{"compound": "rutile (titania)", "system": "+2% uniaxial strain along [100]", "expt.": "unstrained TiO2 (rutile, P42/mnm): highest zone-centre phonon 826 cm⁻¹ (Raman)", "method": "DFT (PBEsol)", "remark": "without LO-TO splitting", "maximum zone-center phonon frequency (no LO-TO splitting) [cm^-1]": 787}
{"compound": "RbAgI2", "space_group": "P-3m1", "system": "at 3 GPa", "method": "DFT (PBEsol)", "remark": "without LO-TO splitting", "maximum zone-center phonon frequency (no LO-TO splitting) [cm^-1]": 121}